In experiments on CePt (Cmcm), the formation enthalpy is -207.6 kJ/mol (298 K, high temperature calorimetry). According to r²SCAN, CePt (Cmcm, orthorhombic) has a formation energy of -1.21 eV per atom. Measurements on CuWO4 (P-1) find a = 4.709, b = 5.845, c = 4.884 Å (triclinic cuproscheelite, powder x-ray diffraction, on the paper's own axes). According to r2SCAN+U, triclinic copper(II) tungstate (P-1, triclinic) has a lattice constant a of 4.719 Å, a lattice constant b of 4.881 Å, a lattice constant c of 5.863 Å, a cell angle α of 88.02 degrees, a cell angle β of 82.64 degrees and a cell angle γ of 87.22 degrees. In experiments on NaBr (Fm-3m), a = 5.96 Å (rock-salt (B1), 298 K). At the B3LYP level, rock salt sodium bromide (Fm-3m, cubic) shows a lattice constant a of 6.054 Å. At the PBE0 level, cubic double perovskite barium magnesium tungstate (geometry optimized with r2SCAN) shows a calculated band gap of 5.10 eV. At the PBEsol level, manganese tetraboride (P2_1/c, monoclinic) shows a magnetic moment of 0.00 μB per atom. Measurements on Sr2CuO2Br2 (I4/mmm) find a = 3.991, c = 17.136 Å (diffraction). According to HSE06+D3, Sr2CuO2Br2 (I4/mmm) has a lattice constant a of 3.959 Å and a lattice constant c of 16.609 Å. Experiment gives Mo3Al (Pm-3n) a = 4.95 Å (A15). According to AM05, A15 Mo3Al (Pm-3n, cubic) has a lattice constant a of 4.915 Å. At the r2SCAN+rVV10 level, Nb2C (Pnma) shows a volume of 14.0 Å³ per atom. Measurements on YOs2 (P63/mmc) find a formation enthalpy of -74.4 kJ/mol (powder, direct synthesis calorimetry at 1473 K). At the PET-OMat (a learned potential that was trained on PBE), at its own relaxed structure and not DFT's level, C14 YOs2 (P6_3/mmc, hexagonal) shows a formation energy of -0.32 eV per atom. Experiment gives Pt2Si (I4/mmm) a volume of 15.49 Å³/atom (diffraction). According to optB86b-vdW, diplatinum silicide (I4/mmm, tetragonal) has a volume of 15.6 Å³ per atom. In the lab, GdB6 (Pm-3m) shows an ordered moment of 6.9 μB (for Gd, by neutron diffraction). According to HSE06+D3, gadolinium hexaboride (Pm-3m, cubic) has a spin moment of Gd of 7.05 μB. At the r2SCANh level, CsCl-type LaAg (Pm-3m) shows a formation energy of -0.27 eV per atom.